DFT results

* AgLiTa2O6 (space group Cmmm): r²SCAN computed E$_g$ 1.93 eV
* monoclinic HfV$_3$O$_8$ (space group P2/m, No. 10): PBE (remark: doubtful) highest spin moment of any atom 1.208 μ_B
* MoSn3S8 (space group R-3m), -1.2% biaxial strain in the (0001) plane: PET-MAD-S 1.6 (machine-learned potential) strain energy per atom 1.808 meV per atom, mean in-plane normal stress in the tension-positive convention -1.042 GPa
* monoclinic Mo$_4$Se$_7$Te (space group Pm, No. 6), biaxially strained by +3% in the (001) plane: PBE+D3(BJ) lattice parameter a 5.884 Å, b-axis length 3.400 Å, length of lattice vector c 12.71 Å, mass density 6.947 g cm⁻³, mean nearest-neighbour distance 2.561 Å, minimum distance from Se to its nearest neighbors 2.541 Å
* Sr2ZrPbO6 (space group P4/mmm), on the lattice of Ba2ZrPbO6: MACE-MPA-0+D3(BJ) (machine-learned potential) bulk elastic modulus 111 GPa
* monoclinic Au$_3$Ag$_5$Sn$_8$ (space group Pm, No. 6): MACE-MPA-0 (machine-learned potential) (remark: without LO-TO splitting) maximum zone-center phonon frequency (no LO-TO splitting) 161 cm-1
* rhombohedral PbHfO$_3$ (space group R3m, No. 160), biaxially strained by +2% in the (0001) plane: PET-OMat-S (machine-learned potential) volume per atom 15.0 Å³/atom [measured: unstrained PbHfO3 (Pbam): volume = 14.12 Å³/atom (diffraction)]
* PtSTe, atomically thin sheet: PBEsol density of states N(E) averaged over approximately E$_F$ ± 0.2 eV 1.139 states/eV per atom
* hexagonal La$_2$O$_3$ (space group P-3m1, No. 164), biaxially strained by +0.5% in the (0001) plane: PBE+D3(BJ) strain energy per atom 0.585 meV per atom, mean in-plane normal stress in the tension-positive convention 1.129 GPa
* cubic BaCaTi$_2$O$_6$ (space group Fm-3m, No. 225): optB88-vdW conduction-band effective mass 0.56 m0
* θ-TaN (space group P-6m2): PBE total density of states (TDOS) at E$_F$ 0.034 states/eV per atom
* orthorhombic ZrTiH$_2$ (space group Pmmm, No. 47), +1% [010] uniaxial strain: SevenNet-0 (machine-learned potential) strain energy per atom 0.381 meV per atom, stress along the uniaxial loading direction (positive for tension) 1.015 GPa
* monoclinic Sn$_3$CdO$_4$ (space group C2/m, No. 12), +3.6% biaxial strain parallel to (001), zero out-of-plane strain: rev-vdW-DF2 computed E$_g$ 0.78 eV
* orthorhombic Sr$_2$HfZrO$_6$ (space group Pmm2, No. 25): MACE-MPA-0 (machine-learned potential) Hill-averaged shear modulus G$_H$ 60.03 GPa, Hill Young's modulus E$_H$ 157.8 GPa
* orthorhombic PbCl$_2$, biaxially strained by +1.5% in the (010) plane: LDA (remark: doubtful) hole effective mass m$_h$* harmonically averaged over directions 2.063 m0
* Mo2S3Se (space group P3m1): PBE+D3(BJ) volume per atom 17.8 Å³/atom
* LaAuSn (space group P63mc): PBEsol volume per atom 25.2 Å³/atom
* Fe2Co4InPb (space group R-3m): PBEsol (remark: doubtful) density of states N(E) averaged over approximately E$_F$ ± 0.2 eV 0.328 states/eV per atom, spin polarization around the Fermi energy 16.69 %
* LaPbP (space group P-6m2): MACE-MPA-0 (machine-learned potential) formation energy per atom -0.54 eV atom⁻¹
* rhombohedral ScAlIn$_2$O$_6$ (space group R3, No. 146), -4.5% uniaxial deformation along [0001], cell otherwise fixed: PBEsol strain energy per atom 18.92 meV per atom, stress along the uniaxial loading direction (positive for tension) -11.70 GPa
* cubic TiO$_2$ (space group Fm-3m, No. 225), at the lattice parameters of ZrO$_2$: PBE conduction-band effective mass 0.95 m0 [measured: unstrained TiO2 (anatase, I41/amd): electron mass = 1 m_e (smallest effective mass, slightly oxygen-deficient)]
* zinc-blende CuCl: GFN1-xTB (tight binding) bulk elastic modulus 60 GPa [measured: bulk modulus = 39.3 GPa (sphalerite)]
* tetragonal RuCu$_3$ (space group P4/mmm, No. 123): PBEsol volume per atom 12.0 Å³/atom
* Sr2ZrTiO6 (space group Pmm2): PBE mass density 5.003 g cm⁻³, mean nearest-neighbour distance 2.087 Å, lattice parameter a 4.053 Å, b-axis length 8.021 Å, length of lattice vector c 4.189 Å, mean distance d$_{avg}$ of the 6 nearest atoms from the Zr site 2.081 Å